| Formula | Space group | experiment | Theory | Result |
|---|---|---|---|---|
| tetragonal cesium sodium lithium selenide Cs4Na3LiSe4 | I-42m | - | PBEsol | CBM effective mass 0.24 m_0 |
| Pb3ZnSTe3 | Amm2 | - | r²SCAN | volume per atom 32.5 Å^3/atom |
| monoclinic strontium aluminate | P21/m | SrAl2O4 (P21): volume 13.71 Å³/atom (diffraction) | HSE06 | volume per atom 11.1 Å^3/atom |
| monoclinic intermetallic CdAg2Zn | C2/m | - | r²SCAN | volume per atom 17.2 Å^3/atom |